Computed values

With r2SCAN+U, we obtain for MnSnTeO6 [P321] a formation energy from the elements of -1.69 eV atom⁻¹.

Calculations on ScTaN2 [P63/mmc] with r2SCAN yield a formation energy from the elements of -1.87 eV atom⁻¹.

With r2SCAN, we obtain for Na2Ba6Si4O15 [P21/c] a formation energy from the elements of -3.11 eV atom⁻¹.

Calculations on Na2ZnS2 [Ibam] with r2SCAN+rVV10 yield a formation energy from the elements of -1.18 eV atom⁻¹.

With HSE06+D3, we obtain for SiF4 (silicon(IV) fluoride) [I-43m] a formation energy from the elements of -3.29 eV atom⁻¹.

With r2SCAN, we obtain for Ag3SnTe4 [I-42m] a formation energy from the elements of -0.13 eV atom⁻¹.

Calculations on LaRhAs [I41md] with r2SCAN yield a formation energy from the elements of -1.28 eV atom⁻¹.

With r2SCAN+rVV10, we obtain for GdZnGe [P63/mmc] a formation energy from the elements of -0.76 eV atom⁻¹.

Calculations on RbTaB2O6 [Pmn21] with HSE06+D3 yield a formation energy from the elements of -2.68 eV atom⁻¹.

With r2SCAN+rVV10, we obtain for ScAsTe [P4/nmm] a formation energy from the elements of -1.12 eV atom⁻¹.

Calculations on K2PdF4 (potassium tetrafluoropalladate(II)) [C2/m] with r2SCAN+rVV10 yield a formation energy from the elements of -2.41 eV atom⁻¹.

Calculations on Fe21Al2B6 [Fm-3m] with r2SCAN yield a formation energy from the elements of -0.16 eV atom⁻¹.

Calculations on NpSc5Ru6 [Cmmm] with r2SCAN yield a formation energy from the elements of -0.60 eV atom⁻¹.

Calculations on SmRh3 [Pm-3m] with r2SCAN yield a formation energy from the elements of -0.43 eV atom⁻¹.

With r2SCAN, we obtain for Pd32C [Pm-3m] (no spin) a formation energy from the elements of 0.03 eV atom⁻¹.

With r2SCAN+rVV10, we obtain for VMo7S16 [P-6m2] a formation energy from the elements of -0.99 eV atom⁻¹.

Calculations on Lu3Si4 [Immm] with r2SCAN yield a formation energy from the elements of -0.71 eV atom⁻¹.

Calculations on PmAg3Te3 [R-3] with r2SCAN+rVV10 yield a formation energy from the elements of -0.66 eV atom⁻¹.

With r2SCAN, we obtain for orthorhombic distrontium silicide a formation energy from the elements of -0.46 eV atom⁻¹. When it is measured, the formation enthalpy is -119.1 kJ/mol (powder, 298 K, Knudsen effusion mass spectrometry and weight loss).

With r2SCAN+rVV10, we obtain for Ba2AuBi [Fm-3m] a formation energy from the elements of -1.03 eV atom⁻¹.

Calculations on CsCdP [P63/mmc] with r2SCAN yield a formation energy from the elements of -0.46 eV atom⁻¹.

Calculations on CdCl2 (cadmium dichloride) [R-3m] (no spin) with r2SCAN+rVV10 yield a formation energy from the elements of -1.43 eV atom⁻¹. In experiments on CdCl2 (C19, R-3m), the formation enthalpy is -391.5 kJ/mol (298.15 K).

With r2SCAN, we obtain for PaSnSb [I4/mmm] a formation energy from the elements of -0.52 eV atom⁻¹.

With r2SCAN+U, we obtain for La3Mn2Sb3O14 [R-3m] a formation energy from the elements of -2.60 eV atom⁻¹.

With HSE06, we obtain for Ca3GaAs3 [Pnma] a formation energy from the elements of -1.12 eV atom⁻¹.

With r2SCAN, we obtain for Y4Sb3Se [Cmmm] a formation energy from the elements of -1.56 eV atom⁻¹.

With r2SCANh, we obtain for Ba2GeTe2Se2 [P21/m] a formation energy from the elements of -1.49 eV atom⁻¹.

With r2SCAN+rVV10, we obtain for Rb6HgSe4 [P63mc] a formation energy from the elements of -1.18 eV atom⁻¹.

With r2SCAN, we obtain for YZrNi2 [Pmma] a formation energy from the elements of -0.36 eV atom⁻¹.

Calculations on tetragonal barium tin tetrafluoride with r2SCAN+rVV10 yield a formation energy from the elements of -3.40 eV atom⁻¹.

Calculations on Sc4SeS2 [R-3m] with r2SCAN+rVV10 yield a formation energy from the elements of -1.76 eV atom⁻¹.

With r2SCAN, we obtain for LiLaN [P4/nmm] a formation energy from the elements of -1.02 eV atom⁻¹.